AM05 gives P substituting for Ge (site 9 of 12) in Ge3C [R3m] (2.78% P) a density of states within about 0.4 eV of the Fermi level of 0.168 states/eV per atom.
r2SCAN meta-GGA gives a neutral P-on-Co antisite in CaCo2P2 [I4/mmm] (25-atom cell) a density of states within about 0.4 eV of the Fermi level of 0.417 states/eV per atom, a spin polarisation near the Fermi level of 7.89 % and a largest spin moment on one atom of 0.750 μB.
rev-vdW-DF2 gives ZrTaC2 [P4/mmm] a density of states within about 0.4 eV of the Fermi level of 0.265 states/eV per atom.
DFT (PBE) predicts that GdScSi2 [Amm2] has a density of states within about 0.4 eV of the Fermi level of 0.640 states/eV per atom, a spin polarisation near the Fermi level of -10.75 % and a largest spin moment on one atom of 6.995 μB.
DFT (PBE) gives an In atom occupying a Ge lattice site in Cu2GeSe3 [Cm] (substituted fraction x = 1/5) a density of states within about 0.4 eV of the Fermi level of 0.239 states/eV per atom.
DFT (PBEsol) gives P substituting for S in a sheet of TaS2 (1 in 24) a density of states within about 0.4 eV of the Fermi level of 0.434 states/eV per atom.
r2SCAN meta-GGA gives BaSrRuO4 [I4mm] a density of states within about 0.4 eV of the Fermi level of 0.472 states/eV per atom.
DFT-LDA gives TiSnS4 [C2/m] a density of states within about 0.4 eV of the Fermi level of 0.239 states/eV per atom.
DFT (PBE) predicts that WMo2AlN4 [P1] has a density of states within about 0.4 eV of the Fermi level of 0.404 states/eV per atom.
DFT (PBEsol) predicts that a Fe atom occupying a Co lattice site in Co2PBr [P-6m2] (25% Fe doping) has a density of states within about 0.4 eV of the Fermi level of 0.748 states/eV per atom, a spin polarisation near the Fermi level of -29.70 %, a net spin moment of the cell of 1.351 μB and a largest spin moment on one atom of 1.430 μB.
r2SCAN meta-GGA gives a W atom occupying a Mo lattice site in ordered Hf0.5Zr0.5Mo2 [F-43m] (25% W doping) a density of states within about 0.4 eV of the Fermi level of 0.512 states/eV per atom.
DFT (PBEsol) predicts that bcc Fe has a density of states within about 0.4 eV of the Fermi level of 0.928 states/eV per atom, a spin polarisation near the Fermi level of 34.26 % and a largest spin moment on one atom of 2.089 μB. Measurements on it find an ordered moment of 2.2 μB (for Fe, neutron scattering).
DFT (PBEsol) predicts that a neutral Nb vacancy defect in Ta2NbN3 [P-6] (cell size N_atoms = 36) has a density of states within about 0.4 eV of the Fermi level of 0.198 states/eV per atom.
DFT (PBE) gives a neutral Nb vacancy defect (next to 3 C and 3 N) in Nb4CN3 [Cm] (cell size N_atoms = 24) a density of states within about 0.4 eV of the Fermi level of 0.343 states/eV per atom.
DFT (PBEsol) gives Fe3CuCo4Mn4Ni4 [I4mm] a density of states within about 0.4 eV of the Fermi level of 0.791 states/eV per atom, a spin polarisation near the Fermi level of -22.79 % and a largest spin moment on one atom of 3.195 μB.
RPBE gives a neutral C vacancy defect in Ti4CN3 [P-3m1] (cell size N_atoms = 32) a density of states within about 0.4 eV of the Fermi level of 0.349 states/eV per atom.
r2SCAN meta-GGA predicts that ordered Ge0.125Si0.875 [R3] has a density of states within about 0.4 eV of the Fermi level of 0.076 states/eV per atom.
GFN1-xTB (tight binding) gives a B atom occupying a C lattice site (site 2 of 2) in Si3CGe2 [Cm] (8.33% B doping) a density of states within about 0.4 eV of the Fermi level of 0.118 states/eV per atom.
r2SCAN meta-GGA gives W6Mo [P-1] a density of states within about 0.4 eV of the Fermi level of 0.456 states/eV per atom.
DFT (PBE) gives a neutral Hf vacancy defect in HfCoNiSi2 [I-4m2] (cell size N_atoms = 25) a density of states within about 0.4 eV of the Fermi level of 0.668 states/eV per atom.
r2SCAN meta-GGA predicts that WSiC2 [R3m] has a density of states within about 0.4 eV of the Fermi level of 0.378 states/eV per atom.
DFT-LDA predicts that a neutral Ir vacancy defect in RuIr [P-6m2] (cell size N_atoms = 36) has a density of states within about 0.4 eV of the Fermi level of 0.932 states/eV per atom.
DFT (PBEsol) gives a Ni atom occupying a Pt lattice site in Pt2Si [Fmmm] (+1.2% biaxial strain in the (110) plane, 1/16 doping) a density of states within about 0.4 eV of the Fermi level of 0.287 states/eV per atom.
vdW-DF-cx predicts that a neutral Cu vacancy defect in IrCu4Al5 [P4/m] (cell size N_atoms = 30) has a density of states within about 0.4 eV of the Fermi level of 0.249 states/eV per atom.